Calculated properties

crystal  space group  case  theory  cell volume per atom [Å³ per atom]  lab value
CaBi₂ZrO₆  R3  under 3 GPa pressure  MACE-MPA-0 (machine-learned potential)  15.2  -
CsYSeTe  R3m  -  DFT (r2SCAN)  36.2  -
Nb₄N₄SO₃  P1  -  DFT (LDA)  11.2  -
SrPd₂GeP  I4mm  -  hybrid DFT (HSE06)  18.6  -
lithium antimonide (Li₃Sb)  Fm3̄m  -  DFT-PBEsol  17.1  volume 17.64 Å³/atom (diffraction)
AgGeSeS2  C2/m  -  rVV10  23.8  -
wolframite-type indium vanadate  -  -  DFT-PBEsol  11.0  InVO4 (Cmcm): volume 13.53 Å³/atom (diffraction)
Cs₂Mg₂PSb  P4mm  -  DFT-PBEsol  31.7  -
TiNbCo10  C2/m  -  SevenNet-0 (machine-learned potential)  11.5  -
ordered Mg₀.₄Zn₀.₆O  R3̄m  -  rigid-ion Morse (force field)  9.2  -
NbPt₃  Pm3̄m  (001) biaxial strain, ε = +1%  PBEsol+SOC  15.5  unstrained NbPt3 (P21/m): volume 15.35 Å³/atom (diffraction)
Sc₂InS  C2/m  -  MACE-MPA-0 (machine-learned potential)  21.1  -
FeSi2  Fm-3m  +1.2% biaxial strain in the (001) plane  DFT (r2SCAN)  12.8  unstrained FeSi2 (P4/mmm): volume 12.88 Å³/atom (diffraction)
Nb3Mo2  I4/mmm  -  DFT-PBEsol  16.5  -
BaAg₂Si₂  I4/mmm  -  hybrid DFT (HSE06)  21.8  -
CdCuOS  P4/nmm  (100) biaxial strain, ε = +0.75%  r2SCAN+SOC  16.4  -
MgCd₃SeTe₃  P3m1  +1.5% uniaxial deformation along [112̄0]  rMS-RPBEl  34.2  -
MgCd₄S₂Se₃  R3m  -3% uniaxial deformation along [0001]  Hartree-Fock  28.5  -
ZrNi₂Ag₃  P6/mmm  -  HSE03  16.7  -
Ti₂Pt₂GeSi  R3m  -  r2SCAN+rVV10  17.1  -
LaPt₂Sn  R3̄m  -  DFT-PBEsol  22.0  -
Ar  Pm-3n  -  r2SCAN+D3(BJ)-ATM+SOC  39.8  -
ZnO  F-43m  -  DFT (LDA)  11.3  ZnO (P63mc): volume 11.90 Å³/atom (298 K, diffraction)
MgPb₂S₃  P3m1  -  CAM-B3LYP  31.1  -